Simulation summary

According to HSE06, YTa2NbO6 [Cmcm, No. 63] has a calculated lowest direct bandgap of 2.05 eV and a calculated fundamental gap including spin–orbit effects of 2.00 eV.
According to r2SCAN, the (01-12) face of CaTiSiF2 [P3m1, No. 156] (remark: perhaps lowered by a distortion) has a surface energy γ of 0.6 J/m^2.
At the HSE06, on the structure from r²SCAN+rVV10 level, Sn4Si2Se3S5 [P1, No. 1] shows an optical dielectric constant ε_∞ calculated with HSE06 of 7.80.
According to r2SCAN, Mo3NiB3 [Cmcm, No. 63] has an atomic volume of 10 A^3/atom.
At the PBEsol with the coupling to phonons level, La2YMg2 [R-3m, No. 166] shows an electronic specific heat coefficient γ of 13.97 mJ/(mol K²).
At the r²SCAN+rVV10 level, the (0001) face of Ti4Ge2N7 [R-3m, No. 166] shows a vacuum work function of 5.4 eV.
At the r2SCAN level, α-Y2Si2O7 [P-1] shows an E_form of -3.5 eV atom⁻¹.
At the r²SCAN+U with independent particles and r²SCAN+U's gap level, WMo2O6 [P321, No. 150] shows a polarization-dependent absorption edge shift of 0.02 eV, an IPA optical dielectric constant of 6.77, an absorption coefficient at 589 nm of 16.37 per μm and a theoretical maximum solar cell efficiency for a film 30 nm thick of 14.7 %.
According to HSEsol, γ-CuI [F-43m] has an atomic volume of 27 A^3/atom. In experiments on it, the volume is 27.74 Å³/atom (diffraction).
At the G0W0 from r²SCAN level, ordered Hf0.25Ti0.75N [Pm-3m, No. 221] shows an inelastic lifetime τ of 2 eV electrons in the G0W0 approximation of 2.4 fs, a G0W0 electron inelastic mean free path at 2 eV of 0.5 nm, a G0W0 electron inelastic mean free path at 5 eV of 0.3 nm, a quasihole lifetime at 2 eV from one-shot GW of 3.9 fs and a hole λ_inel (2 eV, G₀W₀) of 3.0 nm.
According to r2SCAN, K2MgSb [Cmcm] has an E_form of -0.4 eV atom⁻¹.
At the r2SCAN level, the (102) face of V2MoSi [P4_2/mmc, No. 131] shows a vacuum work function of 4.4 eV.
At the r2SCAN level, B5CN4 [R3m, No. 160] shows a density of 3.37 g/cc, a decomposition energy (negative if stable) of 155 meV atom⁻¹, a cohesive energy E_c of 6.74 eV atom⁻¹ and a N(E_F) of 0.05 per eV per atom.
At the r2SCAN level, the (11-20) face of ZrTi3Ta16N24 [P312, No. 149] shows a vacuum work function of 3.8 eV.
At the r2SCAN level, Ba2ZrNbO6 [Fm-3m, No. 225] shows a net spin moment of 0.0 Bohr magnetons per atom.
According to HSE06, NdO(OH) [P2_1, No. 4] (remark: 4f levels left out) has a calculated lowest direct bandgap of 5.63 eV.
At the G0W0 with the Wannier-Mott model (from r²SCAN) level, GeSiB5 [Cm] (remark: with the binding by the Wannier-Mott model) shows a lowest direct exciton energy (G0W0+BSE) of 2.68 eV.
At the r²SCAN+U+rVV10, with HSE06's ε∞ level, CuBeF4 [P2_1/c, No. 14] shows a total (electronic + ionic) dielectric constant of 5.
According to r2SCAN, the (01-15) face of TaMoNiBe3 [R3m, No. 160] (treated as non-magnetic) has a surface energy γ of 2.8 J/m^2.
According to HSE06, CdAl2S4 [Pc, No. 7] has a calculated energy band gap of 4.0 eV. As measured, CdAl2S4 (tetragonal, I-4) has a band gap of 4.2 eV (approximate).
According to r2SCAN, VNiH3 [Cmcm] has an atomic volume of 7 A^3/atom.
At the r2SCAN level, Mn4SbTe4 [I-4, No. 82] (wavelength: 633, thickness: 10) shows a lowest plasma energy ħω_p over all polarisations of 1.56 eV, a second-largest principal plasma energy ħω_p as a fraction of the largest of 1, a reflectance at 633 nm of 14 %, a plasmonic quality factor −ε_1/ε_2 at 633 nm of 0.00, a L* of 42 and a CIELAB a* of 6.
At the r²SCAN+rVV10 level, In5SnSb3Te [P1, No. 1] shows an atomic volume of 35 A^3/atom.
According to r2SCAN, TaWN2 [P-6m2, No. 187] has a density of 15.58 g/cc, a decomposition energy (negative if stable) of 209 meV atom⁻¹, a cohesive energy E_c of 7.10 eV atom⁻¹ and a N(E_F) of 0.41 per eV per atom.
According to HSE06, Ag2AlBO4 [I-4, No. 82] has a calculated lowest direct bandgap of 2.87 eV.
According to r2SCAN, alpha-quartz SiO2 has a bulk modulus B of 38 GPa. As measured, it has a bulk modulus of 37 GPa (quartz, adiabatic).
At the linear response in LDA level, ScTe [P4/nmm, No. 129] shows a largest Stoner product of 0.46.
According to DD-r²SCANH with spin-orbit coupling, ordered Mg0.75Zn0.25O [Pm-3m, No. 221] has a calculated energy band gap of 5.9 eV.
At the r2SCAN level, Zr2BeBN [P-6m2] shows a net spin moment of 0.0 Bohr magnetons per atom.
According to r2SCAN, the (111) surface of Dy2IrAu [Fm-3m] has a surface energy γ of 1.2 J/m^2.
At the r2SCAN level, the (11-22) face of LuAlTeO6 [P312, No. 149] shows an ionization energy of 6.8 eV.
According to r²SCAN+rVV10, LuSi3O [P-3m1, No. 164] has a shear modulus of 71 GPa and a Young's modulus E of 175 GPa.